HSE06+D3 gives an isolated sheet of SnZrHfS6 (space group R3, No. 146) (2L) an electron affinity χ of 5.67 eV.
mBEEF gives the AgRuSrP(100) surface (space group P4/nmm, No. 129) (film 7.9 angstroms in thickness) an electron work function of 3.81 eV.
r2SCAN predicts that the CrMo4(110) surface (space group I4/m, No. 87) (film 14.6 angstroms in thickness) has a surface energy of 3.32 J/m2.
r2SCAN predicts that the InTa4Se4S4(001) surface (space group F-43m, No. 216) (film 15.6 angstroms in thickness) has an electron work function of 4.80 eV.
SevenNet-l3i5 (machine-learned potential) gives NdSF (space group P4/nmm) a formation energy of -3.04 eV atom⁻¹.
LDA gives a Mg-on-Si substitution (Mg_Si) in orthorhombic silicon disulfide (1 out of 12) (remark: doubtful: it includes the strain energy of another functional's geometry) a substitution energy of 1.93 eV.
r2SCAN+SOC gives Zn substituting for Cd in Y2CdGe2 (space group P4/mbm) (1 in 6) a N(E) within ~0.4 eV of E_F of 0.271 states/eV per atom.
r2SCAN+D4 predicts that a neutral Mg-on-Al antisite defect (Mg_Al) in AlMgCa (space group C2/m, No. 12) (36-atom host supercell, chemical potentials taken from the elemental phases) (remark: doubtful: it includes the strain energy of another functional's geometry) has a formation energy E_f of 0.29 eV.
HSEsol+SOC predicts that the (110) surface of CsRbAu2 (space group Amm2) (12.1 Å film) has an E_vac − E_VBM of 3.01 eV.
PBEsol predicts that the NiTiSrAs2(100) surface (space group I-4m2, No. 119) (film 3.9 angstroms in thickness) has an electron affinity χ of 3.46 eV.
HSE06 predicts that the V3Ti(100) surface (space group P4/nmm, No. 129) (film 7.5 angstroms in thickness) (remark: doubtful: it includes the strain energy of another functional's geometry) has a surface energy of 2.20 J/m2.
BLYP gives the (10-10) surface of Mg3RhCu2In3 (space group P-62m) (19.7 Å film) (remark: doubtful: it includes the strain energy of another functional's geometry) a surface energy of 0.57 J/m2.
rSCAN gives MgCa4Te5 (space group R-3m, No. 166) (remark: doubtful: it includes the strain energy of another functional's geometry) a formation energy of -1.71 eV atom⁻¹.
MACE-MPA-0 (machine-learned potential) predicts that a Ga-on-Ge substitution (Ga_Ge) in CdCu2GeSe2Te2 (space group C2, No. 5) (1 out of 4) has a substitution energy of -0.69 eV.
vdW-DF2 predicts that the (100) facet of Bi2O2Se (bismuth oxyselenide) (space group C2/c, No. 15) (film 12.4 angstroms in thickness) has an electron affinity χ of 3.05 eV.
PBEsol predicts that NbHf4C2N3 (space group I4mm, No. 107) has a N(E) within ~0.2 eV of E_F of 0.308 states/eV per atom, a polycrystalline shear modulus in the Voigt-Reuss-Hill approximation of 181.5 GPa, an E_VRH of 447.5 GPa, an elastic stiffness coefficient c11 of 521.1 GPa, an elastic stiffness coefficient c12 of 220.0 GPa and an elastic stiffness coefficient c13 of 107.9 GPa.
LAK gives the (110) facet of HfO2 (hafnia) (space group C2/m, No. 12) (film 8.9 angstroms in thickness) an electron affinity χ of 2.43 eV. Experimentally, HfO2 (phase not stated) has an electron affinity of 2.7 eV.
optB88-vdW predicts that a Sc-on-Hf substitution (Sc_Hf) (6-fold site) in Ga2IrHf5 (space group Fmmm, No. 69) (1 out of 20) has a N(E) within ~0.4 eV of E_F of 1.016 states/eV per atom.
r2SCAN predicts that the Al3ZnSc2(10-10) surface (space group P6_3/mmc, No. 194) (film 4.6 angstroms in thickness) has a nearest-neighbor distance averaged over all atoms of 2.741 angstrom, a z_max − z_min of the slab's atomic positions of 3.497 angstrom and a minimum distance between any two atoms of 2.558 angstrom.
SevenNet-l3i5+D3(BJ) (machine-learned potential) predicts that PbBaI (space group R-3m, No. 166) has a formation energy of -1.23 eV atom⁻¹.
LDA gives the Al2In3AsSb4(100) surface (space group C2, No. 5) (film 14.9 angstroms in thickness) an electron affinity χ of 4.20 eV.
AM05 gives PbSiO3 (lead metasilicate) (space group Pm-3m, No. 221) a volume of 10.1 Å^3/atom. Experimentally, PbSiO3 (P2/c) has a volume of 14.93 Å³/atom (diffraction).
LDA gives MoTlOCl4 (space group C2) (remark: doubtful) a volume of 20.9 Å^3/atom.
HSE06 gives the RbSbO2(001) surface (space group C2/c, No. 15) (film 7.0 angstroms in thickness) a surface energy of 0.26 J/m2.
optB88-vdW predicts that Mo5Ta2C3N4 (space group P-6m2, No. 187) has a N(E) within ~0.4 eV of E_F of 0.429 states/eV per atom.
r2SCAN predicts that a sheet of MnSnSe4 (space group C2/m) (1 layer) (remark: doubtful: the average over energy may be far from the value at the Fermi level itself, and can even change the other way) has a N(E) within ~0.2 eV of E_F of 0.128 states/eV per atom and a spin polarization near the Fermi level of 24.12 %.
HSE12s predicts that a Si-on-C substitution (Si_C) (site 2 of 4) in Ti2Hf5C7 (space group C2/m, No. 12) (1 out of 21) has a N(E) within ~0.4 eV of E_F of 0.122 states/eV per atom.
r2SCAN predicts that Rh4As4Te3Se (space group R3, No. 146) has a volume of 19.4 Å^3/atom.
MACE-MPA-0 (machine-learned potential) predicts that P substituting for Se in MgAl2Se4 (space group P-42m) (1 in 16) has a substitution energy of 1.68 eV.
HSE06 predicts that a sheet of WMoS2Te2 has an a of 3.332 angstrom, a b lattice parameter of 5.773 angstrom and an out-of-plane distance between the outermost atoms of 3.353 angstrom.
rVV10 predicts that Pt2Nb (space group I4/mmm, No. 139) (remark: doubtful: it includes the strain energy of another functional's geometry) has a formation energy of -0.63 eV atom⁻¹.
r2SCAN+D3(BJ) gives Hf3STe5 (space group P3m1, No. 156) a N(E) within ~0.4 eV of E_F of 0.170 states/eV per atom.